{"compound": "NiAgCu2", "space_group": "P4/mmm", "method": "PBEsol", "volume [Å³ per atom]": 12.4}
{"compound": "FePdNi2", "space_group": "P4/mmm", "method": "PBEsol", "volume [Å³ per atom]": 11.9}
{"compound": "In2AlN3", "space_group": "P3m1", "method": "PBEsol", "volume [Å³ per atom]": 13.8}
{"compound": "Mg3Sb2As4", "space_group": "P-43m", "method": "vdW-DF-cx", "volume [Å³ per atom]": 28.8}
{"compound": "rhombohedral GeTe", "method": "PET-OMat-S (machine-learned potential)", "volume [Å³ per atom]": 28.3, "measured": "GeTe (Fm-3m): volume = 27.16 Å³/atom (diffraction)"}
{"compound": "TaNbN2", "space_group": "P321", "method": "PET-MAD-S 1.6 (machine-learned potential)", "volume [Å³ per atom]": 11.5}
{"compound": "CdMnO2", "space_group": "P3m1", "method": "MACE-MPA-0 (machine-learned potential)", "remark": "not the ground state", "volume [Å³ per atom]": 15.5}
{"compound": "KAgTa2O6", "space_group": "P4/mmm", "system": "m/n superlattice, m = 2, n = 2", "method": "PBEsol", "volume [Å³ per atom]": 12.5}